First-principles data

1. PtCu15 (P-6m2): optPBE-vdW E_form -0.02 eV atom⁻¹
2. C20H13Br2Sb (P-1): PET-OMat-S+D3(BJ) (machine-learned potential) (remark: doubtful: it relaxed to a cell whose proportions differ from the given one's by over 8%) volume 11.7 Å³ per atom
3. HfTa2TiO8 (P2/m), under 5 GPa: HSE06 net spin moment 0.17 μ_B/atom
4. Cd5S3Se2 (Immm), +0.75% [001]/[100] shear strain: HSE06 avg. NN distance r_NN 2.732 Å, distance from cadmium to the closest atom in its first coordination shell 2.714 Å, first-shell Cd bond distance (max.) 2.877 Å
5. MoZn12 (Im-3): PET-OMat-S (machine-learned potential) E_form 0.09 eV atom⁻¹
6. Ag4Au4Al (Cm), -1% biaxial strain parallel to (001): HSE06 DOS within ~0.2 eV of E_F 0.243 states/eV per atom, total energy per atom referenced to zero strain 1.175 meV per atom, mean in-plane stress σ_∥ (positive = tensile) -0.864 GPa
7. CeLu2In3 (P4/mmm): PET-OMat-S (machine-learned potential) E_form -0.40 eV atom⁻¹
8. P2TeSeS (C2/m): PBEsol0 theoretical band gap E_g 1.47 eV
9. LuVPO (Pmma): BEEF-vdW theoretical band gap E_g 0.17 eV
10. Mg2CdS2Te (Cmc2_1), lattice parameters set to Mg2ZnS2Te values: CAM-B3LYP theoretical band gap E_g 6.09 eV
11. CaTiAs2O8 (C2/m), on the lattice of CaTiP2O8: PBEsol (remark: doubtful) direction-averaged hole mass m_h (harmonic mean) 2.416 mₑ
12. Sc2SeTe2 (R3m), +1.2% biaxial strain parallel to (0001): HSE06 theoretical band gap E_g 1.18 eV
13. Co3Mn (P-6m2): PBEsol (remark: doubtful) E_form 0.01 eV atom⁻¹
14. TiSi2-type RuAl2, +2% biaxial strain parallel to (001): HSE12 theoretical band gap E_g 0.91 eV [measured: unstrained RuAl2 (Fddd): band gap 0.3 eV (polycrystal, 95% dense, Arrhenius fit of resistivity above 500 K)]
15. C4H12Br6O4Ta2 (P-1), under 1.5 GPa: r²SCAN+D3(BJ) first-shell O bond distance (max.) 1.448 Å, relative volume change -8.903 %
16. Sc3C (R-3c): SevenNet-l3i5 (machine-learned potential) wavenumber of the lowest-lying optical phonon at the Brillouin zone centre (negative if imaginary) 111.7 1/cm
17. CrFe5Ni (R3m): PBEsol (remark: doubtful) net spin moment 0.72 μ_B/atom
18. CoNi5 (P-62m), -2% biaxial strain parallel to (0001): PBEsol perpendicular strain ε_⊥ along the (0001) normal 1.357 %
19. Ag3Sn5 (Pmmm): r²SCAN+SOC (remark: doubtful) DOS within ~0.2 eV of E_F 0.317 states/eV per atom
20. BeCu2GeS4 (I-4), -1.5% biaxial strain parallel to (001): HSE06 volume 17.1 Å³ per atom
21. NaTmSe2 (R-3m): PBEsol E_form -1.53 eV atom⁻¹
22. LaCuGe (P-6m2): optPBE-vdW volume 22.5 Å³ per atom
23. C14H9I (Pnma): rVV10 direction-averaged hole mass m_h (harmonic mean) 2.939 mₑ
24. MgCdS2 (P3m1), -1% biaxial strain parallel to (10-10): MS1 theoretical minimum direct energy gap 2.522 eV
25. BaMgAsO4F (C2/c): SevenNet-0 (machine-learned potential) E_form -2.48 eV atom⁻¹
26. Ge5SSe2Te2 (R-3m), under 3 GPa: r²SCAN+rVV10 theoretical band gap E_g 0.00 eV
27. TiSn2PtSe8 (Cm): PET-OMat-S (machine-learned potential) (remark: doubtful: it includes the strain energy of another functional's geometry) E_form -0.52 eV atom⁻¹
28. pentafluorophenylsilver (Cmcm), +2.25% [001]/[100] shear strain: r²SCAN+D3(BJ) CBM effective mass 1.41 mₑ
29. γ-molybdenum monocarbide (P-6m2): r²SCAN unit cell dimension a 2.914 Å, unit-cell parameter c 2.821 Å, volumetric mass density 8.640 g/cm^3, avg. NN distance r_NN 2.196 Å [measured: a = 2.9, c = 2.81 Å (simple hexagonal), density 8.7 g/cm³ (γ, hexagonal)]
30. MgAu2In (Fm-3m): PET-OMat-S (machine-learned potential) wavenumber of the lowest-lying optical phonon at the Brillouin zone centre (negative if imaginary) 61.36 1/cm
31. bismuth diselenide (P-1), under 4 GPa: GAM (remark: doubtful: the gap is so narrow that the bands may be inverted) direction-averaged hole mass m_h (harmonic mean) 0.210 mₑ
32. Sb2TeO6 (Ccce): PBEsol CBM effective mass 0.67 mₑ